Measurements on Ru2Ge3 (P-4c2) find a = 5.709 Å (tetragonal Ru2Si3 type, x-ray diffraction). We ran RPBE on high-temperature Ru₂Ge₃ and found that its a-axis length is 5.813 angstrom and its unit-cell edge length c is 9.407 angstrom. In the lab, CoGa3 (P42/mnm) shows a = 6.23, c = 6.431 Å. When CoGa₃ in P4₂/mnm, #136 is calculated with RPBE, the a-axis length is 6.317 angstrom and the unit-cell edge length c is 6.551 angstrom. When PtAl (P213) is measured, a = 4.866 Å (FeSi type). When FeSi-type PtAl is calculated with r2SCAN-L, the a-axis length is 4.900 angstrom. We ran vdW-DF3-opt2 on Rb₃Ta₂AsS₁₁ in Cc, #9 and found that its a-axis length is 14.447 angstrom, its unit-cell edge length b is 12.728 angstrom, its unit-cell edge length c is 9.546 angstrom and its unit-cell angle β is 99.31 deg. In experiments on Ti2AlN (P63/mmc), a = 2.99, c = 13.61 Å. We ran LAK on Ti₂AlN in P6₃/mmc, #194 and found that its a-axis length is 2.993 angstrom and its unit-cell edge length c is 13.705 angstrom. In the lab, RbY(TeO3)2 (Pnma) shows a = 13.728, b = 6.041, c = 8.632 Å (298 K, diffraction, on the paper's own axes). When RbY(TeO₃)₂ in Pnma, #62 is calculated with BEEF-vdW, the a-axis length is 14.149 angstrom, the unit-cell edge length b is 6.125 angstrom and the unit-cell edge length c is 9.146 angstrom. As measured, InI (Cmcm) has a = 4.75, b = 12.76, c = 4.91 Å (diffraction, on the paper's own axes). When indium(I) iodide in Cmcm, #63 is calculated with vdW-DF3-opt2, the a-axis length is 4.775 angstrom, the unit-cell edge length b is 12.719 angstrom and the unit-cell edge length c is 4.805 angstrom. We ran optB88-vdW on CsBa2SnS4Cl in P21/c and found that its a-axis length is 10.016 angstrom, its unit-cell edge length b is 8.876 angstrom, its unit-cell edge length c is 12.566 angstrom and its unit-cell angle β is 90.81 deg. Experiment gives HfB2O5 (P21/c) a = 4.385, b = 6.906, c = 8.976 Å (X-ray diffraction, on the paper's own axes). We ran vdW-DF-cx on HfB₂O₅ in P2₁/c, #14 and found that its a-axis length is 4.380 angstrom, its unit-cell edge length b is 6.914 angstrom, its unit-cell edge length c is 8.981 angstrom and its unit-cell angle β is 90.77 deg. When AgAlSe2 (I-42d) is measured, a = 5.968 Å. When chalcopyrite silver aluminium selenide in I4̄2d, #122 is calculated with RPBE, the a-axis length is 6.126 angstrom and the unit-cell edge length c is 11.204 angstrom. When Cs3Bi2I6Cl3 (P-3m1) is measured, a = 8.244, c = 10.034 Å (trigonal layered <111> halide perovskite, 300 K, synchrotron powder XRD refinement). We ran revPBE+D3 on Cs₃Bi₂I₆Cl₃ in P3̄m1, #164 and found that its a-axis length is 8.302 angstrom and its unit-cell edge length c is 10.026 angstrom. When HgIn2S4 (Fd-3m) is measured, a = 10.812 Å. When mercury indium sulfide thiospinel is calculated with HSE06, the a-axis length is 10.921 angstrom.